Simulation summary

Within DFT (r2SCAN), tetragonal CsSc₂ThTe₂ [P4mm] is found to have an elastic shear modulus of 21 GPa and an E-modulus of 53 GPa.

rhombohedral PtTe [R3̄m] was studied in r2SCAN+rVV10, where its elastic shear modulus equals 24 GPa and its E-modulus equals 62 GPa.

hexagonal Ag₃Mg₂TaO₆ [P6₃/mcm] was studied in DFT (r2SCAN), where its elastic shear modulus equals 40 GPa and its E-modulus equals 109 GPa.

monoclinic ZnV₂TeO₈ [P2₁/c] was studied in r2SCAN+U, where its elastic shear modulus equals 19 GPa and its E-modulus equals 50 GPa.

monoclinic Cu₂Mg₂PH₄Cl₇ [Pc] was studied in DFT (r2SCAN), where its elastic shear modulus equals 6 GPa and its E-modulus equals 16 GPa.

orthorhombic Cs₂Ta₂Te₃S₃ [Amm2] was studied in r2SCAN+rVV10, where its elastic shear modulus equals 10 GPa and its E-modulus equals 26 GPa.

Within DFT (r2SCAN), tetragonal Pr₃Nd₂Pt₂Bi [I4̄2m] is found to have an elastic shear modulus of 20 GPa and an E-modulus of 55 GPa.

orthorhombic MgSc₂HfTe₆ [Fdd2] was studied in r2SCAN+rVV10, where its elastic shear modulus equals 28 GPa and its E-modulus equals 68 GPa.

Within DFT (LDA), Zr7WB16 [P6/mmm] is found to have an elastic shear modulus of 238 GPa and an E-modulus of 553 GPa.

Cu3Sc2GaO6 [P63/mcm] was studied in DFT (r2SCAN), where its elastic shear modulus equals 52 GPa and its E-modulus equals 140 GPa.

orthorhombic LiMg₄CrF₁₂ [P2₁2₁2] was studied in DFT (r2SCAN), where its elastic shear modulus equals 50 GPa and its E-modulus equals 127 GPa.

Mg6TiO8 [Fm-3m] was studied in DFT (r2SCAN), where its elastic shear modulus equals 109 GPa and its E-modulus equals 263 GPa.

Within r2SCAN+rVV10, trigonal CsHf₂As₃ [P3̄m1] is found to have an elastic shear modulus of 40 GPa and an E-modulus of 98 GPa.

hexagonal TaPd₃ [P6₃/mmc] was studied in DFT (r2SCAN), where its elastic shear modulus equals 92 GPa and its E-modulus equals 242 GPa.

Within DFT (r2SCAN), rhombohedral CaMgHf₂O₆ [R3̄] is found to have an elastic shear modulus of 68 GPa and an E-modulus of 178 GPa.

BaLa5Sb6 [C2/m] was studied in DFT (r2SCAN), where its elastic shear modulus equals 23 GPa and its E-modulus equals 60 GPa.

Within DFT (r2SCAN), rhombohedral Sc₆CrO₁₂ [R3̄] is found to have an elastic shear modulus of 50 GPa and an E-modulus of 136 GPa.

trigonal Ca₂Ta₆C₇ [P3̄m1] was studied in DFT (r2SCAN), where its elastic shear modulus equals 55 GPa and its E-modulus equals 149 GPa.

Within r2SCAN+rVV10, tetragonal NaSr₂SbTe [P4/nmm] is found to have an elastic shear modulus of 22 GPa and an E-modulus of 55 GPa.

Within r2SCAN+U, Ca2HfTiO6 [P21/c] is found to have an elastic shear modulus of 104 GPa and an E-modulus of 261 GPa.

monoclinic ZrTa₅C₆ [C2/m] was studied in DFT (r2SCAN), where its elastic shear modulus equals 223 GPa and its E-modulus equals 543 GPa.

Within DFT (r2SCAN), B20 manganese monosilicide is found to have an elastic shear modulus of 107 GPa and an E-modulus of 269 GPa.

Within DFT (r2SCAN), rhombohedral Sr₃V₂O₈ (strontium orthovanadate) [R3̄] is found to have an elastic shear modulus of 39 GPa and an E-modulus of 102 GPa.

orthorhombic Al₂HfO₅ [Pbam] was studied in DFT (r2SCAN), where its elastic shear modulus equals 123 GPa and its E-modulus equals 310 GPa.

tetragonal Ba₂Sc₈Ir₅Cu₃ [I4/mmm] was studied in DFT-PBEsol, where its elastic shear modulus equals 26 GPa and its E-modulus equals 64 GPa.

kyanite (Al₂SiO₅) was studied in r2SCAN+rVV10, where its elastic shear modulus equals 136 GPa and its E-modulus equals 331 GPa. Experiment gives Al2SiO5 (P-1) a shear modulus of 96.6 GPa (kyanite, 298 K). Experiment gives Al2SiO5 (sillimanite, Pnma) a Young's modulus of 236 GPa (single crystal, isotropic average).

Within DFT (r2SCAN), cubic Mg₄Rh₆PtAs₆ [Im3̄m] is found to have an elastic shear modulus of 60 GPa and an E-modulus of 157 GPa.

Within r2SCAN+U, tetragonal Ce₉Cu₂O₂₀ [I4₁/a] is found to have an elastic shear modulus of 71 GPa and an E-modulus of 189 GPa.

tetragonal Rb₂Sc₅MgIr₈Ge₂ [I4/mmm] was studied in r2SCAN+rVV10, where its elastic shear modulus equals 30 GPa and its E-modulus equals 77 GPa.

cuprite cuprous oxide was studied in r2SCAN+U, where its elastic shear modulus equals 5 GPa and its E-modulus equals 15 GPa. Experimentally, it has a shear modulus of 10.35 GPa (cuprite) and a Young's modulus of 30.12 GPa.

orthorhombic TaIrAu [Pnma] was studied in DFT (r2SCAN), where its elastic shear modulus equals 95 GPa and its E-modulus equals 252 GPa.

Na2LaInPb4 [I4/mmm] was studied in r2SCAN+rVV10, where its elastic shear modulus equals 17 GPa and its E-modulus equals 45 GPa.